DFT results

| Compound | Space group | System | Method | Remark | Result | experimental value |
|---|---|---|---|---|---|---|
| V₂O₅ | C2/m | - | r2SCAN+rVV10 | - | mean atomic volume 12.3 Å^3/atom | volume = 12.42 Å³/atom (diffraction) |
| Ru₃Ba₂O₁₀ | C2/m | - | DFT (r2SCAN) | - | E_form -1.70 eV per atom | - |
| SnHf₂Sc | Cmcm | element: Sc | PBEsol, harmonic | - | PBEsol rms displacement of Sc along one axis at 298 K 0.09 angstrom | - |
| MgSc2S3 | P-3m1 | - | DFT (r2SCAN) | - | theoretical density 3.28 g/cc; ΔE vs. competing phases 23 meV atom⁻¹; density of states at the Fermi level 0.35 per eV per atom | - |
| Na3Cu2FeO6 | C2/m | - | r2SCAN+U | - | elastic shear modulus 80 GPa; modulus of elasticity 197 GPa | - |
| Sc₂SrS₄ | Pnma | - | Boltzmann equation in r2SCAN | - | Wigner coherence term as a fraction of the total lattice thermal conductivity at 300 K (r2SCAN, Boltzmann transport) 8.67 %; lattice thermal conductivity anisotropy ratio κ_max/κ_min at 300 K (BTE, r2SCAN) 2.18; lowest directional κL at 300 K (r2SCAN, phonon BTE) 2.71 W m-1 K-1; average phonon linewidth-to-frequency ratio at 300 K from the Boltzmann transport equation with r2SCAN 1.40 %; average κL (r2SCAN, 300 K) 3.8 W m-1 K-1 | - |
| Zr₂BaO₅ | Cmcm | - | HSE06, on the structure from r2SCAN, of the electrons alone, at long wavelengths | - | birefringence Δn calculated with HSE06 0.035; index of refraction calculated with HSE06 1.964 | - |
| V₃Sc₂O₈ | C2/m | - | HSE06, on the structure from r2SCAN, of the electrons alone, at long wavelengths | - | optical anisotropy Δn 1.315; RI 2.672 | - |
| Nb₃As | P4₂/n | - | DFT (r2SCAN) | - | theoretical density 8.46 g/cc; ΔE vs. competing phases -29 meV atom⁻¹; cohesive energy Ec 6.05 eV per atom; density of states at the Fermi level 0.60 per eV per atom | - |
| In3GaN4 | Cm | - | G0W0 from r2SCAN (with r2SCAN's spin-orbit coupling added) | - | calculated min. direct gap (G0W0, incl. SOC) 0.88 eV; calculated offset of the smallest direct gap above the band gap in G0W0 with SOC 0.00 eV | - |
| GaNdSrO₄ | I4mm | (101) surface | r2SCAN+rVV10 | may be polar | surface energy per unit area 1.53 J m-2 | - |
| L12 YPd3 | Pm-3m | - | DFT (r2SCAN) | - | theoretical density 9.85 g/cc; ΔE vs. competing phases -109 meV atom⁻¹; cohesive energy Ec 4.99 eV per atom; density of states at the Fermi level 0.31 per eV per atom | - |
| Ag₃AsS₄ | I4̄2m | - | r2SCAN+rVV10 | - | theoretical density 4.90 g/cc; ΔE vs. competing phases 24 meV atom⁻¹; cohesive energy Ec 3.23 eV per atom | - |
| AlGaO₂ | R3̄m | - | DFT (r2SCAN) | - | elastic shear modulus 134 GPa; modulus of elasticity 320 GPa | - |
| AlCr₂TiC₂ | P6₃/mmc | - | DFT (r2SCAN) | - | E_form -0.43 eV per atom | - |
| AlPt₃Ca₃ | Cmcm | - | DFT (r2SCAN) | - | bulk modulus 77 GPa | - |